SrAl2Sb2 (space group R-3m) by hybrid DFT (HSE06) => theoretical lowest direct bandgap 0.923 eV
PtCaN (space group P4/mmm) by optB88-vdW => K0 113 GPa
L12 TiPt3 (space group Pm-3m), at 4 GPa by hybrid DFT (HSE06) => density of states N(E) averaged over approximately EF ± 0.2 eV 0.201 states/eV per atom, average vF 3.802 10⁵ m/s
Ni8MoCr (space group P4/m) by WC => density of states N(E) averaged over approximately EF ± 0.4 eV 1.224 states/eV per atom
RuPSe (space group P21/c) by DFT-PBEsol => theoretical lowest direct bandgap 0.906 eV
Au3Cd2Si (space group R-3m), cell parameters taken from Cd2Ni3Si by DFT (r2SCAN) (remark: without LO-TO splitting) => ω_max(Γ) 595 cm^-1
Al3InAs2Sb2 (space group R3m) by DFT (r2SCAN) => E_f -0.4 eV atom⁻¹
L12 AgPt3 (space group Pm-3m), +2% uniaxial deformation along [110], cell otherwise fixed by DFT (r2SCAN) => mean nearest-neighbour (NN) spacing 2.806 Å, smallest first-neighbour distance of silver 2.806 Å, distance from silver to the furthest atom in its first coordination sphere 2.862 Å
GeSi5C2 (space group Pmm2), under uniaxial strain of +2.4% in the [100] direction by GFN1-xTB (tight binding) => theoretical lowest direct bandgap 0.615 eV
ScYS3 (space group C2/m) by HSE06+D3(BJ) => hole effective mass mh* harmonically averaged over directions 0.786 mₑ, GH 24.57 GPa, VRH-averaged elastic modulus E 62.45 GPa, highest zone-center phonon frequency of the computed cell 358.4 cm^-1, excess enthalpy over a mechanical mixture of P-3m1 Sc2S3 and P-3m1 Y2S3 15.76 meV/atom, ν (Hill average) 0.271
LuBa2AsO6 (space group Fm-3m) by DFT-PBEsol => electron effective mass 0.37 mₑ
D022 Ni3Ta (space group I4/mmm), -1.2% biaxial strain parallel to (001) by DFT (r2SCAN) => atomic volume 12 Å3/atom; vs expt.: unstrained Ni3Ta (I4/mmm): volume = 12.26 Å³/atom (diffraction)
InHCl (space group Immm) by hybrid DFT (HSE06) => theoretical lowest direct bandgap 3.139 eV
Cu2Sn2AsBiSb2 (space group C2) by optPBE-vdW => density of states N(E) averaged over approximately EF ± 0.2 eV 0.160 states/eV per atom
Al2BN2P (space group Imm2) by SCAN => theoretical Eg 1.3 eV
HfMn2S6 (space group P-3m1) by DFT (r2SCAN) => theoretical Eg 0.1 eV